TaMn2 [P63/mmc]; r2SCAN meta-GGA; volume: 14 Å³ per atom [experiment: volume = 13.26 Å³/atom (diffraction)]
Cd2Ge2As3P(201) slab [C2]; r2SCAN meta-GGA; surface energy: 0.7 J/m²
W2Al [I4/mmm]; r2SCAN meta-GGA; net magnetic moment: 0.0 μB per atom
Pt7InSi2 [I4/mmm]; r2SCAN meta-GGA; formation energy: -0.7 eV per atom